Calculated properties

[r2SCAN] CdBe3Se2Te2 (space group R3m): volume = 22.7 A^3/atom
[r2SCAN+rVV10] C15 LaNi2 (space group Fd-3m): volume = 16.0 A^3/atom [measured: volume 16.29 Å³/atom (diffraction)]
[r2SCAN] CaGe2O5 (space group P-1), at 3 GPa: volume = 11.2 A^3/atom [measured: CaGe2O5 (P-1) at ambient pressure: volume 11.35 Å³/atom (diffraction)]
[PBEsol] Mn2CoN (space group P-6m2): volume = 9.0 A^3/atom